Crystal	Space group	Case	Method	Remark	Result	measured
LaAg	Pm$\bar{3}$m	-	DFT (PBEsol)	without LO-TO splitting	top optical phonon 104 cm-1	-
AlSb	F-43m	+3% uniaxial strain along [001], other dimensions held	DFT (PBEsol)	-	mean distance to the nearest neighbour 2.692 Å; shortest distance from Al to its first shell of neighbours 2.692 Å; longest distance from Al to its first shell of neighbours 2.692 Å	-
bcc Rb	-	-	DFT (PBEsol)	-	density of states within about 0.2 eV of the Fermi level 0.887 states/eV per atom; mean Fermi velocity 7.353 10⁵ m/s; shear modulus (Hill average) 0.93 GPa; Young's modulus (Hill average) 2.53 GPa; elastic constant C11 3.33 GPa; elastic constant C12 2.80 GPa	shear modulus = 0.91 GPa (bcc), Young's modulus = 2.35 GPa (bcc, 300 K, annealed), C11 = 2.96 GPa (single crystal, 298 K), C12 = 2.5 GPa (bcc, 298 K)
B1 MgS	-	-	r²SCANh	-	theoretical band gap 4.07 eV	-
wurtzite BP	-	at 8 GPa	DFT (PBE)	-	theoretical band gap 0.78 eV	BP (F-43m) at ambient pressure: band gap = 2.0 eV (298 K)
TiMo$_2$	I4/mmm	-	r2SCAN meta-GGA	-	resistivity times mean free path, ρλ (mean over directions) 7.763 10⁻¹⁶ Ω m²; resistivity times mean free path, ρλ (in the basal plane) 6.245 10⁻¹⁶ Ω m²; Poisson's ratio (Hill average) 0.306; longitudinal speed of sound in a polycrystal 6.181 km/s; transverse speed of sound in a polycrystal 3.266 km/s; elastic Debye temperature 434.1 K	-
alpha-NbPd$_3$	-	-	r2SCAN meta-GGA	-	density of states within about 0.2 eV of the Fermi level 0.442 states/eV per atom; mean Fermi velocity 4.828 10⁵ m/s	-
rutile SnO2	P42/mnm	-3% biaxial strain in the (001) plane	DFT (PBEsol)	-	shear modulus (Hill average) 88.09 GPa; Young's modulus (Hill average) 234.4 GPa; elastic constant C11 268.3 GPa; elastic constant C12 217.7 GPa; elastic constant C13 178.5 GPa	unstrained SnO2 (P42/mnm): shear modulus = 101.7 GPa, Young's modulus = 263 GPa (298 K), C12 = 177.2 GPa (single crystal), C13 = 155.5 GPa (single crystal); unstrained SnO2 (cassiterite (rutile structure), P42/mnm): C11 = 261.7 GPa (298 K)
NbRuCo$_2$	P4/mmm	-	SevenNet-l3i5 (machine-learned potential)	without LO-TO splitting	top optical phonon 229 cm-1	-
Heusler LiPd$_2$Ge	Fm$\bar{3}$m	-	DFT (PBE)	-	density of states within about 0.2 eV of the Fermi level 0.446 states/eV per atom; mean Fermi velocity 7.197 10⁵ m/s	-
Ga$_2$AlSb$_3$	I$\bar{4}$m2	-	DFT (PBEsol)	-	hole mass (harmonic mean over directions) 0.064 m_e	-
ordered Ge$_{0.375}$Si$_{0.625}$	P$\bar{4}$m2	-	DFT (PBEsol)	-	bulk modulus 84 GPa	-
Ta2Nb3	R-3m	-	DFT (PBEsol)	-	theoretical band gap 0.00 eV	-
antiperovskite Sr3NSb	Pm-3m	at 3 GPa	rev-vdW-DF2	-	volume 26.6 Å³/atom	-
δ-Al$_3$Ni$_2$	P$\bar{3}$m1	at 4 GPa	DFT (PBEsol)	-	density of states within about 0.2 eV of the Fermi level 0.257 states/eV per atom; Drude plasma energy (mean over directions) 5.459 eV; Drude plasma energy (in the basal plane) 5.846 eV; Drude plasma energy (along c) 4.586 eV; resistivity times mean free path, ρλ (mean over directions) 13.17 10⁻¹⁶ Ω m²; resistivity times mean free path, ρλ (in the basal plane) 11.53 10⁻¹⁶ Ω m²	-
cristobalite-type BPO$_4$	-	-	PBEsol+D3	-	theoretical band gap 7.57 eV	-
ScGaAlN$_3$	P3m1	-	DFT (PBEsol)	-	mean electron mass 0.46 m_e	-
CrB-type NbB	-	-0.5% uniaxial strain along [010]	SevenNet-0 (machine-learned potential)	-	volume 11.5 Å³/atom	unstrained NbB (Cmcm): volume = 11.39 Å³/atom (diffraction)
α-GeTe	-	-	DFT (PBE)	-	energy of formation -0.10 eV/atom	formation enthalpy = -33.4 kJ/mol, or -0.173 eV/atom (298 K)
TiNbC$_2$	I4$_1$/amd	-	r2SCAN meta-GGA	-	bulk modulus 290 GPa	-
NaTlO2	R-3m	at 4.5 GPa	PET-OMAD-S (machine-learned potential)	-	volume 12.8 Å³/atom	-
Zr2TaC3	P-3m1	-	PBEsol+SOC	-	theoretical band gap 0.00 eV	-
hcp Lu	-	-	r2SCAN meta-GGA	-	volume 29.0 Å³/atom	volume = 29.50 Å³/atom (diffraction)
CaZnO$_2$	I4$_1$/amd	-	DFT (PBEsol)	-	mean electron mass 0.34 m_e	-